| crystal | symmetry | theory | remark | result | measured |
|---|---|---|---|---|---|
| MoSi8Ta2Zr | C222 | PET-OMAD-S (machine-learned potential) | - | VRH shear modulus G 112.7 GPa; Young's modulus (Voigt–Reuss–Hill average) 275.6 GPa | - |
| Br4Cd3F2 | I4/mmm | r2SCAN | - | VRH shear modulus G 10.78 GPa; Young's modulus (Voigt–Reuss–Hill average) 29.00 GPa; C11 47.42 GPa; C12 21.95 GPa; C13 12.10 GPa | - |
| W2MoSi6 | C2/m | MACE-MPA-0 (machine-learned potential) | - | VRH shear modulus G 193.4 GPa; Young's modulus (Voigt–Reuss–Hill average) 474.2 GPa | - |
| FeGa2LaPt | I-4m2 | MACE-MPA-0 (machine-learned potential) | - | VRH shear modulus G 28.46 GPa; Young's modulus (Voigt–Reuss–Hill average) 76.25 GPa; C11 118.2 GPa; C12 41.75 GPa; C13 72.12 GPa; C33 108.7 GPa | - |
| wurtzite CdSe | P63mc | revPBE | - | VRH shear modulus G 14.88 GPa; Young's modulus (Voigt–Reuss–Hill average) 39.81 GPa; C11 62.13 GPa; C12 33.44 GPa; C13 26.98 GPa | shear modulus = 15.29 GPa (polycrystal, 295 K, from pulse-echo speeds of sound), Young's modulus = 41 GPa (polycrystal, 298 K), C11 = 74.1 GPa (hexagonal, single crystal, 298 K), C12 = 45.2 GPa (single crystal, 298 K), C13 = 39.3 GPa (at room temperature, on a single crystal) |
| Cs2Te | P63/mmc | PET-MAD-S 1.6 (machine-learned potential) | - | VRH shear modulus G 6.87 GPa; Young's modulus (Voigt–Reuss–Hill average) 17.92 GPa; C11 29.62 GPa; C12 20.41 GPa; C13 4.98 GPa; C33 23.63 GPa | - |
| Ni4GeSn | P-6m2 | SevenNet-l3i5 (machine-learned potential) | - | VRH shear modulus G 14.57 GPa; Young's modulus (Voigt–Reuss–Hill average) 42.40 GPa; C11 197.9 GPa; C12 191.0 GPa; C13 94.45 GPa; C33 264.8 GPa | - |
| As3Lu4P | Pm-3m | PBEsol | doubtful | VRH shear modulus G 65.84 GPa; Young's modulus (Voigt–Reuss–Hill average) 158.7 GPa; C11 226.1 GPa; C12 21.50 GPa; C44 48.65 GPa; Hill-averaged Poisson ratio 0.205 | - |
| Ca3Na2Te4 | P-43m | LDA | - | VRH shear modulus G 5.19 GPa; Young's modulus (Voigt–Reuss–Hill average) 14.42 GPa; C11 29.46 GPa; C12 17.68 GPa; C44 4.77 GPa | - |
| Nb3Te4 | P63/m | PET-MAD-S 1.6 (machine-learned potential) | - | VRH shear modulus G 30.30 GPa; Young's modulus (Voigt–Reuss–Hill average) 76.53 GPa; C11 70.97 GPa; C12 36.03 GPa; C13 42.95 GPa; C33 114.1 GPa | - |
| PtPdFe2 | C2/m | MACE-MPA-0 (machine-learned potential) | - | VRH shear modulus G 72.33 GPa; Young's modulus (Voigt–Reuss–Hill average) 191.8 GPa; Hill-averaged Poisson ratio 0.326; polycrystalline longitudinal sound velocity 4.812 km s⁻¹; isotropic aggregate V_S 2.444 km s⁻¹; Debye characteristic temperature from elastic data 337.0 K | - |
| Cu5Nb | P6322 | PET-MAD-S 1.6 (machine-learned potential) | - | VRH shear modulus G 51.05 GPa; Young's modulus (Voigt–Reuss–Hill average) 138.0 GPa; C11 250.9 GPa; C12 143.5 GPa; C13 86.51 GPa; C33 266.6 GPa | - |
| CaCoOS | Cmcm | MACE-MPA-0 (machine-learned potential) | - | VRH shear modulus G 26.74 GPa; Young's modulus (Voigt–Reuss–Hill average) 71.85 GPa | - |
| HfTiC2 | Pmmn | SevenNet-l3i5 (machine-learned potential) | - | VRH shear modulus G 173.3 GPa; Young's modulus (Voigt–Reuss–Hill average) 419.2 GPa | - |
| MgCdAsCl | P-6m2 | PET-OMAD-S (machine-learned potential) | - | VRH shear modulus G 15.74 GPa; Young's modulus (Voigt–Reuss–Hill average) 42.68 GPa; C11 71.16 GPa; C12 52.68 GPa; C13 23.38 GPa; C33 103.6 GPa | - |
| zinc blende GeSi | - | MACE-MPA-0 (machine-learned potential) | - | VRH shear modulus G 42.90 GPa; Young's modulus (Voigt–Reuss–Hill average) 108.1 GPa; C11 115.4 GPa; C12 55.10 GPa; C44 54.33 GPa; Hill-averaged Poisson ratio 0.260 | - |